Calculated properties

tetragonal TaIrRhAl (space group I-4m2)
functional: r2SCAN+SOC
atomic volume: 15 Å³ per atom

tetragonal LiAcPb2Se4 (space group I4/mmm)
functional: r2SCAN+SOC
atomic volume: 29 Å³ per atom

D019 Ti3In (space group P63/mmc)
functional: r²SCAN
atomic volume: 18 Å³ per atom

CdZnSnSe4 (space group I-4)
functional: MACE-MPA-0 (machine-learned potential)
atomic volume: 29 Å³ per atom

B2 PdCu (space group Pm-3m)
functional: rMS-RPBEl
atomic volume: 13 Å³ per atom
expt.: volume 13.34 Å³/atom (diffraction)

BaScAu2 (space group P4/mmm)
functional: r²SCAN
atomic volume: 24 Å³ per atom

tetragonal Li2LaAlO4 (space group I-42m), +2.4% biaxial strain parallel to (110)
functional: r2SCAN+D3(BJ)
atomic volume: 11 Å³ per atom

orthorhombic BeHF (space group I212121)
functional: PBEsol
atomic volume: 11 Å³ per atom

tetragonal HfWCu (space group P4/nmm)
functional: PET-MAD-S 1.6 (machine-learned potential)
atomic volume: 16 Å³ per atom

trigonal MgZn3S3Te (space group P3m1)
functional: PET-OMAD-S+D3(BJ) (machine-learned potential)
atomic volume: 21 Å³ per atom

tetragonal WSi (space group P4/nmm)
functional: PBEsol
atomic volume: 14 Å³ per atom

orthorhombic Ag3Sn, -2% biaxial strain parallel to (001)
functional: MACE-MPA-0 (machine-learned potential)
atomic volume: 19 Å³ per atom
expt.: unstrained Ag3Sn (Pmmn): volume 18.49 Å³/atom (diffraction)